DFT results

Crystal, Symmetry, System, Method, Remark, Calculated E_g [eV], measured
SnSi₃O₈, "C2/m, #12", strained +1.5% in shear between [100] and [010], DFT (LDA), -, 2.8, -
Ge₂SbGaTe₅, "P3m1, #156", "+1.5% biaxial strain parallel to (0001), zero out-of-plane strain", revPBE, -, 0.0, -
NaLi₂H₃, "P3̄m1, #164", +1% uniaxial deformation along [112̄0], GLLB-SC, -, 7.5, -
ScAlB₂N₄, "P1, #1", "P1 ordering, 67% unlike pairs", HSEsol, "doubtful: the cells may differ in a second way, such as a distortion that only some of them made, so their differences needn't come from the stated change", 3.2, -
LaYO₃, "P3m1, #156", -, GW (G₀W₀@PBEsol), -, 5.8, -
Co₂GeSi, "P2₁, #4", +1% equibiaxial strain in (001), TPSS, -, 0.0, -
Mg3Zn5O8, Pm, +2.25% shear strain between [001] and [010], PBEsol+D3, -, 1.7, -
MgCd₂ZnO₄, "Pm, #6", strained +5.4% in shear between [100] and [010], GW (G₀W₀@PBE), -, 1.3, -
Al₂PAs, "P4̄m2, #115", +2% uniaxial deformation along [110], HSE06@PBE, -, 2.1, -
Co₃GeSnS₂, "R3̄m, #166", in the ferromagnetic phase, DFT-PBEsol, -, 0.0, -
SrCaTiSnO₆, "Pmmm, #47", pressurized to 5 GPa, DFT-PBE, -, 3.0, -
Ba2ZrTiO6, Amm2, -0.5% uniaxial strain along [100], LDA+U, -, 2.9, "unstrained Ba2ZrTiO6 (alloy, Pm-3m): band gap = 3.3 eV (diffuse reflectance)"